Simulation summary

When Cs₅Nb₂S₄Cl₉ [Immm, orthorhombic] is calculated with r2SCAN+rVV10, the S–S nearest-neighbor distance is 2.01 Å, the shortest Nb–S bond length is 2.50 Å, the shortest Nb–Cl bond length is 2.54 Å and the shortest Cs–Cl bond length is 3.36 Å.
We ran DFT-r2SCAN on ErNiGa4 [Cmcm] and found that its intrinsic resistivity at 300 K is 21.0 micro-ohm cm.
We ran DFT-r2SCAN on holmium(III) sulfide [P2₁/m, monoclinic] (remark: without LO-TO splitting) and found that its highest optical phonon frequency at Γ is 361 1/cm.
We ran r2SCAN+U on FeSO3 [R-3] (remark: One compound that might be among its lowest competing phases, Fe7S8 (from the Materials Project, space group P3_121, with 45 atoms in its primitive cell), went uncalculated, so the energy above the hull may be too low) and found that its energy above the convex hull is 83 meV/atom.